First-principles data

Within r²SCAN, B8Mo3Ti in P-6m2 is found to have a K0 of 293 GPa.
Within r²SCAN, Y3V4Ni2 in Fddd is found to have a magnetization M of 0.0 μ_B/atom.
Within r2SCAN+rVV10, tetragonal silver indium sulfide is found to have a mass density of 4.91 g/cm^3, an energy relative to the most stable decomposition products of -10 meV/atom and an atomization energy per atom of 3.55 eV atom⁻¹. As measured, AgInS2 (I-42d) has a density of 5 g/cm³ (chalcopyrite, low-temperature form).
Within r²SCAN, O6ScY3 in Ia-3 is found to have a calculated E_gap of 4.3 eV.
CoMgO3 in Fddd was studied in r2SCAN+U, where its calculated Eg (direct) equals 1.64 eV.
Within PBEsol+DMFT at 600 K, paramagnetic, Fe3O5 in P21/c (double counting: following, bands: pbesol, kelvin: 600) is found to have a PM-phase electronic gap within DMFT of 0.4 eV, a largest dynamically screened local magnetic moment along a single axis in the paramagnetic phase (DMFT) of 4.65 Bohr magnetons and a largest unscreened (instantaneous) local moment along one axis within DMFT of 4.69 Bohr magnetons.
Within r²SCAN, O5Y3 in P63/mcm is found to have a highest magnetic moment on any atom of 0.36 Bohr magnetons, a μ_0M_s of 0.00 T and an energy of the lowest non-ferromagnetic order relative to the ferromagnetic state of -45 meV per magnetic atom.
Within r²SCAN, a (110)-oriented Al3Ni8Ti5 surface in Pm-3m (no spin) is found to have a surface energy γ of 1.9 J m-2.
Within r2SCAN+U, molybdenum(III) oxide (Mo2O3) in Ia-3 is found to have a mass density of 6.41 g/cm^3 and an energy relative to the most stable decomposition products of 86 meV/atom.
Within r²SCAN, ordered AlAs0.5P0.5 in P-4m2 is found to have a K0 of 83 GPa.
BW4Y in C2/m was studied in r²SCAN, where its ΔEf equals -0.1 eV atom⁻¹.
CoOF in Pmn21 was studied in r²SCAN, where its highest magnetic moment on any atom equals 2.61 Bohr magnetons, its μ_0M_s equals 0.00 T and its energy of the lowest non-ferromagnetic order relative to the ferromagnetic state equals -188.4 meV per magnetic atom.
diphosphorus pentoxide (P2O5) in Pmn21 was studied in r2SCAN+rVV10, where its ΔEf equals -2.1 eV atom⁻¹. Measurements on P4O10 (phase not stated) find a formation enthalpy of -2984 kJ/mol (298 K, relative to white P).
Ta3N3SeS2 in C2/m was studied in B3LYP, where its magnetization M equals 0.0 μ_B/atom.
NiPd2O3 in Pmm2 was studied in r2SCAN+U, where its highest magnetic moment on any atom equals 1.68 Bohr magnetons, its μ_0M_s equals 0.03 T, its modulus of the electron spin polarization P(EF) equals 23 % and its energy of the lowest non-ferromagnetic order relative to the ferromagnetic state equals -62 meV per magnetic atom.
Within r2SCAN+rVV10, a (100)-oriented Cr2SSe2 surface in Pbcn is found to have a surface energy γ of 0.8 J m-2.
Within r2SCAN+U+rVV10, Mo2NiO7 in P-1 is found to have a ΔEf of -1.8 eV atom⁻¹.
Within HSE, magnesium scandium sulfide thiospinel is found to have a calculated E_gap of 2.6 eV. As measured, it has a band gap of 3.0 eV (powder, 300 K, optical).
Within r2SCAN+rVV10, CoMgTe3 in P21/m is found to have a ΔEf of -0.4 eV atom⁻¹.
Al5Cr3O12 in P321 was studied in r2SCAN+U, where its highest magnetic moment on any atom equals 2.43 Bohr magnetons, its μ_0M_s equals 0.00 T and its energy of the lowest non-ferromagnetic order relative to the ferromagnetic state equals -167.8 meV per magnetic atom.
Within r2SCAN+U, NiO4Te in P-421m is found to have a highest magnetic moment on any atom of 1.70 Bohr magnetons, a μ_0M_s of 0.00 T and an energy of the lowest non-ferromagnetic order relative to the ferromagnetic state of -17 meV per magnetic atom.
Sr3O2 in Fddd was studied in r²SCAN, where its mass density equals 4.26 g/cm^3, its energy relative to the most stable decomposition products equals 155 meV/atom, its atomization energy per atom equals 4.44 eV atom⁻¹ and its DOS at the Fermi level equals 0.11 per eV per atom.
Ir2Pd2S5 in Pc was studied in r2SCAN+rVV10, where its ΔEf equals -0.4 eV atom⁻¹.
Within r²SCAN, MgO3Re in R3c is found to have a rigidity modulus of 92 GPa and a Young's modulus of elasticity of 241 GPa.
Within r²SCAN, As3Cu12S16V in R3c is found to have a ΔEf of -0.4 eV atom⁻¹.
Lu3Ni8Sc5 in Pm-3m was studied in r²SCAN, where its rigidity modulus equals 49 GPa and its Young's modulus of elasticity equals 128 GPa.
Within r2SCAN+rVV10, Al2F4Se in C2/m is found to have a ΔEf of -3.2 eV atom⁻¹.
Within r2SCAN+U, Fe3GaK4O8 in P-4 is found to have a calculated E_gap of 3.4 eV.
Within r²SCAN, Li8LuScTe13Ti4 in P3m1 (remark: the magnetic order is undecided) is found to have a magnetization M of 0.1 μ_B/atom.
Within r2SCAN+U, Mn3O8Si in C2/m is found to have a ΔEf of -2.1 eV atom⁻¹.
a (211)-oriented CCo4Fe4 surface in I4/mmm was studied in r²SCAN, where its surface energy γ equals 2.4 J m-2.
ordered Mg0.125Zn0.875Se in F-43m was studied in r²SCAN, where its rigidity modulus equals 28 GPa and its Young's modulus of elasticity equals 72 GPa.